Computed values

Task: estimate the DFT-r2SCAN result for CuCr4TiSe8 (space group #216).
Answer: site moments (Cu) -0.11 μB, site moments (Cr) 3.00 μB and site moments (Ti) 0.89 μB

Q: What does DFT-r2SCAN give for FeRh3Pt12 (space group #123)?
A: The site moments (Fe) is 3.55 μB.

Q: What does DFT-r2SCAN give for MnFe3B4 (space group #25)?
A: The site moments (Mn) is 2.41 μB.

Task: estimate the DFT-r2SCAN result for PaNpPu2S4 (space group #10).
Answer: site moments (Pa) -0.73 μB and site moments (Np) 3.68 μB

Q: What does r2SCAN+U give for MnCr2TiO6 (space group #146)?
A: The site moments (Mn) is -4.06 μB.

Q: What does DFT-r2SCAN give for CsNpPuO6 (space group #12)?
A: The site moments (Pu) is 2.73 μB.

Task: estimate the DFT-r2SCAN result for Pd7O8 (space group #200).
Answer: site moments (O) 0.16 μB

Q: What does DFT-r2SCAN give for LiCa2IrO6 (space group P21/c)?
A: The site moments (Ir) is 0.76 μB.

Q: What does DFT-r2SCAN give for RbK2GdTa2O8 (space group #164)?
A: The site moments (Gd) is 6.86 μB.

Task: estimate the DFT-r2SCAN result for SrCa2Ga (space group #62).
Answer: site moments (Sr) 0.10 μB, site moments (Ca) 0.08 μB and site moments (Ga) -0.06 μB

Q: What does DFT-r2SCAN give for GdNi2Ir3 (space group #191)?
A: The site moments (Gd) is 7.03 μB, the site moments (Ni) is -0.05 μB and the site moments (Ir) is -0.06 μB.

Q: What does r2SCAN+U give for LiMnPu2O8 (space group #65)?
A: The site moments (Mn) is 3.27 μB and the site moments (Pu) is 2.08 μB.

Task: estimate the DFT-r2SCAN result for Li2PuN2 (space group #164).
Answer: site moments (Pu) 3.72 μB and site moments (N) -0.15 μB

Task: estimate the r2SCAN+rVV10 result for K2LaPuSe4 (space group #10).
Answer: site moments (Pu) 4.84 μB

Q: What does DFT-r2SCAN give for YCr4Fe8 (space group I4/mmm)?
A: The site moments (Y) is -0.30 μB and the site moments (Cr) is -0.59 μB.

Task: estimate the DFT-r2SCAN result for EuMgSi (space group #62).
Answer: site moments (Eu) 6.83 μB and site moments (Si) -0.11 μB
Experiment gives it an ordered moment of 6.74 μB (for Eu, 5.5 K, neutron powder diffraction).

Task: estimate the DFT-r2SCAN result for Sc3Zr (space group #11).
Answer: site moments (Zr) 0.06 μB

Task: estimate the DFT-r2SCAN result for Ba5(AsO4)3S (space group P21/m).
Answer: site moments (S) 0.76 μB

Q: What does DFT-r2SCAN give for MgRuZn2 (space group P4/mmm)?
A: The site moments (Ru) is 0.44 μB.

Task: estimate the DFT-r2SCAN result for ZrCoNiGa (space group #216).
Answer: site moments (Zr) -0.03 μB, site moments (Co) 1.49 μB and site moments (Ni) 0.62 μB

Task: estimate the r2SCAN+rVV10 result for ReF6 (rhenium hexafluoride) (space group #62).
Answer: site moments (Re) 0.43 μB

Q: What does DFT-r2SCAN give for VNi4Ir (space group Cmcm)?
A: The site moments (V) is -0.44 μB and the site moments (Ir) is 0.24 μB.

Task: estimate the r2SCAN+rVV10 result for Ca3EuI8 (space group #166).
Answer: site moments (Eu) 6.92 μB

Q: What does DFT-r2SCAN give for Th3Co3Sb4 (space group #220)?
A: The site moments (Th) is -0.08 μB, the site moments (Co) is 1.08 μB and the site moments (Sb) is 0.05 μB.

Task: estimate the r2SCAN+U result for LiMnF4 (space group #14).
Answer: site moments (Mn) 3.28 μB

Q: What does DFT-r2SCAN give for Fe2Co8Rh (space group #12)?
A: The site moments (Fe) is 2.92 μB and the site moments (Rh) is 0.87 μB.

Q: What does r2SCAN+U+rVV10 give for struvite-type NH4NiPO4·6H2O?
A: The site moments (Ni) is 1.74 μB.

Task: estimate the DFT-r2SCAN result for BaMoFeP2 (space group I-4m2).
Answer: site moments (Mo) 0.18 μB, site moments (Fe) 2.41 μB and site moments (P) -0.03 μB

Task: estimate the r2SCAN+U result for Na2Cu(SeO4)2 (space group #2).
Answer: site moments (Cu) 0.72 μB

Task: estimate the DFT-r2SCAN result for NaPuMo2O8 (space group #82).
Answer: site moments (Pu) 4.42 μB

Q: What does DFT-r2SCAN give for SrPtAsO6 (space group #149)?
A: The site moments (Pt) is 0.27 μB and the site moments (O) is 0.10 μB.

Q: What does r2SCAN+U+rVV10 give for MnAuI6 (space group #12)?
A: The site moments (Mn) is 4.36 μB.